Simulation summary

DFT (r2SCAN) predicts that BaAlSi5O2N7 in P1 has a volume of 12.2 Å³/atom.
DFT (r2SCAN) gives KMgGeS3 in Cm a volume of 23.8 Å³/atom.
DFT (PBE) gives CuAuO2 in C2/m a net magnetic moment of 0.06 μB/atom.
r2SCAN linear response gives KAg(CO3)F in Ima2 a magnon bandwidth by linear response of 194 meV, a Curie-Weiss temperature by linear response of -181 K and a magnon speed by linear response of 126.5 km/s.
r2SCAN+rVV10 gives 3R-silver aluminium oxide a density of 6.35 g/cm³, an energy above competing phases of -60 meV/atom and a cohesive energy of 5.38 eV/atom.
r2SCAN+U+rVV10 gives Ca2Fe5O10 in C2/m a density of 4.11 g/cm³ and an energy above competing phases of 90 meV/atom.
DFT (PBE) gives Cs5Ag2F8 in Immm a largest atomic moment of 0.49 μB, a magnetisation of 0.03 T and a lead of parallel spins over the best other order of 0.0 meV per magnetic atom.
PBEsol, harmonic gives Ba2CdWO6 in I4/m a lowest optical phonon at Γ (negative if imaginary) by PBEsol of 38 cm⁻¹, a highest phonon at Γ without the LO shift by PBEsol of 814 cm⁻¹, a lowest phonon among the waves that double the cell (negative if imaginary) by PBEsol of 48 cm⁻¹, a most imaginary phonon (negative, or 0 if there is none) by PBEsol of 0 cm⁻¹, a top of the phonon spectrum by PBEsol of 814 cm⁻¹ and a mean phonon frequency by PBEsol of 278 cm⁻¹. When Ba2CdWO6 (Fm-3m) is measured, the highest zone-centre phonon is 845 cm⁻¹ (powder, Raman).